Calculated properties

* Er2CTe (space group R-3m): r2SCAN+rVV10 atomic volume 21.2 Å³/atom
* CuHg2AlS4 (space group I-4, #82): DFT (r2SCAN) atomic volume 21.8 Å³/atom
* CoPd2Te2 (space group Ibam, #72): DFT (r2SCAN) atomic volume 18.4 Å³/atom
* Cs2HgBr4 (space group P21/c): DFT (r2SCAN) atomic volume 41.5 Å³/atom [measured: volume = 40.00 Å³/atom (213 K, diffraction)]
* MgHg2Se3 (space group Imm2, #44): r2SCAN+rVV10 atomic volume 27.9 Å³/atom
* CsCl-type LaCd (space group Pm-3m): DFT (r2SCAN) atomic volume 30.3 Å³/atom [measured: volume = 29.66 Å³/atom (diffraction)]
* GaAl(PO4)2 (space group C2): HSE06+D3 atomic volume 13.7 Å³/atom
* Cs2Au4Cd5 (space group Fmmm): DFT (r2SCAN) atomic volume 29.4 Å³/atom
* α-PbO2-type CaCl2: DFT (r2SCAN) atomic volume 27.8 Å³/atom [measured: CaCl2 (Pnnm): volume = 28.09 Å³/atom (diffraction)]
* TiV6Mo5 (space group P3m1, #156): DFT (r2SCAN) atomic volume 14.5 Å³/atom
* Ba2ZnO3 (space group C2/c, #15): DFT (r2SCAN) atomic volume 17.4 Å³/atom [measured: volume = 17.36 Å³/atom (diffraction)]
* La5RhIn2 (space group I4/mcm, #140): r2SCAN+rVV10 atomic volume 30.6 Å³/atom
* ZrPtGa (space group P-62c, #190): DFT (r2SCAN) atomic volume 17.6 Å³/atom
* HoPt7Sb2 (space group I4/mmm, #139): DFT (r2SCAN) atomic volume 18.4 Å³/atom
* SmFe2Co2B (space group Cmm2, #35): DFT (r2SCAN) atomic volume 13.1 Å³/atom
* Sc5BSe4 (space group I4/m, #87): r2SCAN+rVV10 atomic volume 19.2 Å³/atom
* Zr2TlC MAX phase: DFT (r2SCAN) atomic volume 18.6 Å³/atom
* SmBiTe3 (space group R3m, #160): r2SCAN+D4 atomic volume 35.7 Å³/atom
* RbSr(CO3)F (space group P-6m2, #187): optB86b-vdW atomic volume 16.6 Å³/atom [measured: volume = 16.65 Å³/atom (293 K, diffraction)]
* Ag2HgSiSe2S2 (space group C2, #5): DFT (r2SCAN) atomic volume 23.9 Å³/atom
* EuGe2-type SrGe2: DFT (r2SCAN) atomic volume 25.4 Å³/atom [measured: volume = 25.11 Å³/atom (diffraction)]
* Sr2IrO5 (space group Pnma): DFT (r2SCAN) atomic volume 13.5 Å³/atom
* orthorhombic Mn3V2O8: r2SCAN+U atomic volume 11.9 Å³/atom [measured: volume = 11.99 Å³/atom (diffraction)]
* α-BaZr(PO4)2: r2SCAN+rVV10 atomic volume 14.7 Å³/atom
* Eu3Si6O9N4 (space group P3, #143): DFT (r2SCAN) atomic volume 13.0 Å³/atom
* SrAl3Si (space group I4mm, #107): DFT (r2SCAN) atomic volume 21.2 Å³/atom
* Ba2InSbO6 (space group Fm-3m, #225): r2SCANh atomic volume 14.1 Å³/atom
* Ca2Pd6As2P3 (space group I4/mmm): DFT (r2SCAN) atomic volume 17.1 Å³/atom
* orpiment (As2S3) (space group P21/c): r2SCAN+rVV10 atomic volume 23.6 Å³/atom [measured: volume = 23.14 Å³/atom (diffraction)]
* BaAg3Al2 (space group Cmcm, #63): r2SCAN+rVV10 atomic volume 22.0 Å³/atom
* CaHg2 (space group P6/mmm): DFT (r2SCAN) atomic volume 25.2 Å³/atom
* Sr2SiS4 (space group P21/m, #11): hybrid DFT (HSE06) atomic volume 24.7 Å³/atom